Crystal; Space group; Case; Theory; Remark; Result; experimental value
WO3 (tungstia); Pna21, No. 33; -; r2SCAN+D4; -; formation energy per atom -2.33 eV atom⁻¹; WO3 (P21/c): formation enthalpy -201.45 kcal/mol (298 K, yellow form)
rhombohedral barium metatitanate; -; -; HSE06; -; net spin moment 0.00 μB/atom; -
CuCdPS4; I-4; Cu vacancy; a hydrogen-like model (on r2SCAN's band mass); a hydrogen-like estimate; "acceptor charge transition level referenced to the VBM 0.17 eV; deepest defect level measured from the nearest band edge 0.17 eV"; -
Li3EuCu5; R32, No. 155; -; r2SCAN; -; volume per atom 15.5 Å^3/atom; -
CaV2O4; I41/a, No. 88; -; r2SCAN; -; volume per atom 11.4 Å^3/atom; CaV2O4 (Pnma): volume 10.54 Å³/atom (diffraction)
LiMnPO4 (lithium manganese(II) phosphate); Cmcm, No. 63; -; PBE0; -; E_g^PBE0 6.16 eV; -
Mg(OH)2·H2O; P1; -; r2SCAN+D3; -; formation energy per atom -1.56 eV atom⁻¹; -
NaCaSb; F-43m, No. 216; -; an optimally tuned hybrid with spin-orbit coupling; -; calculated energy band gap 2.61 eV; -
LiScTe2; P-3m1, No. 164; -; r2SCAN; -; net spin moment 0.00 μB/atom; -
CuCdO2; Pmma, No. 51; -; r2SCAN; -; net spin moment 0.00 μB/atom; -
CaPt4B4; P42/n; -; r2SCAN; -; net spin moment 0.00 μB/atom; -
POI3; Pnma, No. 62; -; PBE+D3; -; volume per atom 33.7 Å^3/atom; -